compound  symmetry  case  functional  remark  result  experiment
Mo$_{3}$Si$_{5}$C$_{8}$  P3m1  -  PW91  -  density of states within about 0.4 eV of the Fermi level 0.406 states/eV per atom  -
Sn4Ge3  C2/m  -  LDA (VWN)  -  density of states within about 0.2 eV of the Fermi level 0.477 states/eV per atom  -
Sn2Ge3Si3  Pm  +2.4% biaxial strain in the (001) plane  GGA-PBE  -  volume 26.3 Å³ per atom  -
Cd$_{4}$SSe$_{2}$Te  P3m1  -  AM05  doubtful: it includes the strain energy of another functional's geometry  formation energy -0.50 eV per atom  -
Pb$_{3}$CaI$_{8}$  -  nanosheet, biaxial strain ε$_{∥}$ = +0.75%  r²SCAN+rVV10  -  ionization energy 6.68 eV  -
2H-silicon carbide  P6$_{3}$mc  -0.5% uniaxial deformation along [0001]  GGA-PBEsol  -  volume 10.3 Å³ per atom  unstrained SiC (P63mc): volume 10.34 Å³/atom (diffraction)
GaIn$_{3}$Li$_{4}$Se$_{8}$  R3m  -  PET-OMAD-S (machine-learned potential)  -  formation energy -0.77 eV per atom  -
Ti$_{2}$NbZrO$_{8}$  C222  (010) plane strained biaxially by +2.4%  r²SCAN  doubtful  spin polarisation near the Fermi level 70.87 %; largest spin moment on one atom 0.349 μB  -
Co$_{2}$Ca$_{2}$SrO$_{6}$  I4/mmm  -  PBE+U  -  volume 13.2 Å³ per atom  -
Al$_{3}$As$_{2}$Sb  Cm  -  GW (G0W0 from PBE)  -  theoretical smallest direct gap 1.675 eV  -
ordered Hf$_{0.25}$Zr$_{0.75}$Se$_{2}$  I$\bar{4}$2m  -  HSE06@PBE  -  theoretical smallest direct gap 1.488 eV  -
ordered W$_{0.25}$Mo$_{0.75}$S$_{2}$  P$\bar{6}$m2  -  PBE+D3(BJ)  -  elastic constant C13 10.51 GPa; elastic constant C33 63.18 GPa; elastic constant C44 20.79 GPa; Poisson's ratio (Hill average) 0.204  -
ordered Ba$_{0.75}$Ca$_{0.25}$  Fm$\bar{3}$m  -  GGA-PBE  doubtful  mean Fermi velocity 2.149 10⁵ m/s  -
cubic cesium lead tribromide  Pm$\bar{3}$m  at 2 GPa  GGA-PBE  -  elastic constant C44 4.23 GPa; Poisson's ratio (Hill average) 0.342; longitudinal speed of sound in a polycrystal 2.877 km/s; transverse speed of sound in a polycrystal 1.411 km/s; elastic Debye temperature 138.6 K  CsPbBr3 (Pm-3m): C44 2.45 GPa (at 420 K, by inelastic neutron scattering, on a single crystal)
clausthalite (lead(II) selenide)  -  -  rSCAN  -  bulk modulus 52 GPa  bulk modulus 48.5 GPa
cinnabar-phase cadmium telluride  -  (0001) plane strained biaxially by +0.75%  PBE+D3(BJ)  -  theoretical smallest direct gap 0.551 eV  unstrained CdTe (F-43m): band gap 1.51 eV (single crystal, 300 K, optical absorption)